formula	symmetry	system	functional	remark	result	measured
Ag₂BaSiTe₄	I222, no. 23	-	PBE	-	V/N 33 Å^3/atom	-
RbKMo₂F₆	I4/mmm, no. 139	-	r²SCAN+U	-	total magnetic moment per atom 0.0 Bohr magnetons per atom	-
CaCo2B2	Pnma	-	r²SCAN	-	formation energy from the elements -0.2 eV/atom	-
MnMoI6	R3	-	r²SCAN+U+rVV10	-	formation energy from the elements -0.5 eV/atom	-
Nowotny–Juza LiMgAs	-	-	HSE06	-	formation energy from the elements -0.9 eV/atom	-
ZrNI (zirconium nitride iodide)	P2₁/c, no. 14	-	HSE06	-	computed minimum direct band gap 2.50 eV	-
HoRuB2	Pnma	-	PBE	-	formation energy from the elements -0.6 eV/atom	-
LiCo₄O₈	F4̄3m, no. 216	double counting: following, kelvin: 600	PBEsol+DMFT at 600 K, paramagnetic	-	DMFT-calculated electronic gap of the paramagnet 0.0 eV; m*/m_band (DMFT) 2.0; linear specific-heat coefficient γ (DMFT, per f.u.) 100.2 mJ/(mol K²); largest persistent on-site moment along one axis in the paramagnetic DMFT solution 0.6 Bohr magnetons; maximum root-mean-square z component of the instantaneous local moment in DMFT 1.47 Bohr magnetons	-
alpha-cobalt metavanadate	-	-	r²SCAN	-	total magnetic moment per atom 0.3 Bohr magnetons per atom	saturation moment per atom 0.5 μB (powder, in a saturating field, 2 K, SQUID-VSM)
Ta₄B₂O₁₃	P1̄, no. 2	-	PBE	-	V/N 15 Å^3/atom	-
Tl₂Cd₃(CN₂)₄	P3̄m1, no. 164	-	HSE06	-	computed bandgap energy 2.1 eV	-
KCu2VSe4	Ama2	-	PBE	-	V/N 26 Å^3/atom	volume 24.37 Å³/atom (293 K, diffraction)
TiCo₃Si₂	P6/mmm, no. 191	-	r²SCAN	-	maximum local magnetic moment 0.51 Bohr magnetons; volume magnetization μ_0M 0.09 T; magnitude of the spin polarization at the Fermi level 26 %	-
Mn₂VOF₅	P1, no. 1	-	r²SCAN+U	-	formation energy from the elements -2.8 eV/atom	-
Cs₂AgCrCl₆	P3̄m1, no. 164	-	r²SCAN+U	-	ρ_calc 3.60 g cm⁻³; energy relative to the most stable decomposition products 0 meV/atom	-
double perovskite LiBa₂ReO₆	-	-	PBE	-	V/N 14 Å^3/atom	-
KMoSe₂	Cmmm, no. 65	-	r²SCAN	-	total magnetic moment per atom 0.0 Bohr magnetons per atom	-
MgCdMnTe₃	P3m1, no. 156	-	r²SCAN	-	maximum local magnetic moment 4.41 Bohr magnetons; volume magnetization μ_0M 0.00 T; lowest energy among non-FM spin configurations, referenced to FM -41 meV per magnetic atom	-
Ca₇UGe₈	Cmm2, no. 35	-	r²SCAN	-	ρ_calc 4.65 g cm⁻³; energy relative to the most stable decomposition products 22 meV/atom; cohesive energy E_c 3.88 eV/atom; total DOS at the Fermi energy 0.32 per eV per atom	-
W₂NiB₂	Immm, no. 71	-	r²SCAN	-	V/N 10 Å^3/atom	-
PaAu₂Ge₂	C2/m, no. 12	-	r²SCAN	the magnetic order is undecided	maximum local magnetic moment 1.00 Bohr magnetons; volume magnetization μ_0M 0.13 T; magnitude of the spin polarization at the Fermi level 46 %; lowest energy among non-FM spin configurations, referenced to FM 4 meV per magnetic atom	-
CrO(OH)	R3m	-	r²SCAN+rVV10	-	formation energy from the elements -2.0 eV/atom	Cr2O3(H2O) (phase not stated): formation enthalpy -358 kcal/mol (298 K)
Cr₂Te₄O₁₁	P2₁/c, no. 14	-	r²SCAN+U	-	maximum local magnetic moment 2.41 Bohr magnetons; volume magnetization μ_0M 0.00 T; lowest energy among non-FM spin configurations, referenced to FM -2 meV per magnetic atom	-
PbHgF₃	I4/mmm, no. 139	-	HSE06	-	total magnetic moment per atom 0.0 Bohr magnetons per atom	-